rev-vdW-DF2 gives ZrHf3Se3Te5 (P3m1) a formation energy from the elements of -1.02 eV atom⁻¹.
BEEF-vdW gives Ni6Ti7 (R-3m) an average DOS within approximately ±0.4 eV of the Fermi level of 1.254 states/eV per atom.
r2SCAN+D3(BJ) predicts that SiH3F (P21/c) (+1.5% shear strain between [001] and [010]) (remark: doubtful) has a harmonic mean of the directional hole effective masses of 2.384 m₀.
HSE06 hybrid DFT predicts that Hg2PoTe (P4/mmm) (+3% uniaxial strain along [110], other dimensions held) (remark: without LO-TO splitting) has a top zone-centre optical mode of 98 cm^-1.
HISS gives BiIrTi6 (Pm-3) (at 3 GPa) a computed bandgap of 0.00 eV.
TASK predicts that InAuS2 (P42/m) (remark: doubtful) has a harmonic mean of the directional hole effective masses of 1.501 m₀.
r2SCAN meta-GGA gives Sn2BiSbTe5 (P1) a unit-cell edge length a of 6.296 Å, a b of 7.702 Å, a c lattice constant of 7.707 Å, a theoretical density of 6.367 g/cm3 and an avg. NN distance rNN of 2.983 Å.
DFT (PBEsol) gives Al4Co3Rh (P4/mmm) (+2.25% uniaxial strain along [001], other dimensions held) an average DOS within approximately ±0.2 eV of the Fermi level of 0.542 states/eV per atom, a strain energy Es of 5.545 meV/atom and a longitudinal stress in uniaxial tension (+) or compression (−) of 6.512 GPa.
TASK gives NiZrSi (P63mc) (on the lattice of ZrPdSi) an average DOS within approximately ±0.2 eV of the Fermi level of 0.221 states/eV per atom.
HSE06+D3(BJ) predicts that C12H4I4Te2S4 (P-1) (remark: doubtful) has a harmonic mean of the directional hole effective masses of 0.797 m₀.
DFT (PBEsol) predicts that ordered In0.5Ga0.5Sb (P3m1) (remark: without LO-TO splitting) has a top zone-centre optical mode of 205 cm^-1.
r2SCAN meta-GGA gives Zn3Hg2Pb3S8 (P3m1) a formation energy from the elements of -0.52 eV atom⁻¹.
r2SCAN+SOC gives CoZrSi (Pnma) (-3% biaxial strain in the (100) plane) an average DOS within approximately ±0.4 eV of the Fermi level of 0.627 states/eV per atom.
r2SCAN meta-GGA predicts that Mn8C (Fm-3m) (remark: doubtful) has a formation energy from the elements of -0.03 eV atom⁻¹.
rVV10 predicts that Pt5GaAs (P4/mmm) has a V/N of 16.8 A^3/atom.
SevenNet-l3i5 (machine-learned potential) predicts that Ba2NiWO6 (Fm-3m) has a V/N of 13.8 A^3/atom. When it is measured, the volume is 13.12 Å³/atom (diffraction).
r2SCAN+rVV10 predicts that Si2H2Cl4 (P21/c) (+1.5% uniaxial strain along [001]) has a d_max from H to its first coordination shell of 1.475 Å.
BEEF-vdW predicts that PdCo2La6 (P-31m) (P-31m order with 67% unlike pairs) has a V/N of 32.4 A^3/atom.
MACE-MPA-0 (machine-learned potential) gives ordered Ba0.5Sr0.5In (R3m) an elastic stiffness constant C44 of 15.22 GPa, a ν_VRH of 0.235, a longitudinal wave speed cL in a polycrystal of 2.382 km s⁻¹, a polycrystalline transverse sound velocity of 1.402 km s⁻¹ and a Debye temperature derived from elastic moduli of 134.6 K.
rVV10 predicts that ordered Sn1.5Ge1.5Cl8 (P1) (+1.5% uniaxial strain along [100]) has a V/N of 26.2 A^3/atom.
r2SCAN meta-GGA predicts that Bi2NiCoZr2 (P-4m2) has an elastic stiffness constant C33 of 231.8 GPa, an elastic stiffness constant C44 of 50.98 GPa, a ν_VRH of 0.286, a longitudinal wave speed cL in a polycrystal of 4.540 km s⁻¹, a polycrystalline transverse sound velocity of 2.486 km s⁻¹ and a Debye temperature derived from elastic moduli of 304.2 K.
r2SCAN+D3(BJ) predicts that PdZrHfS6 (P1) (+1% biaxial strain in the (010) plane) has a V/N of 20.5 A^3/atom.
r2SCAN meta-GGA predicts that SnBePSb (Cc) (on the lattice of BeSnPAs) has a modulus of rigidity (Hill average) of 48.20 GPa, a Hill Young's modulus EH of 124.8 GPa, a ν_VRH of 0.294, a longitudinal wave speed cL in a polycrystal of 5.462 km s⁻¹, a polycrystalline transverse sound velocity of 2.950 km s⁻¹ and a Debye temperature derived from elastic moduli of 355.2 K.
DFT-LDA predicts that CdBa2H6 (I4/mmm) has a V/N of 13.6 A^3/atom.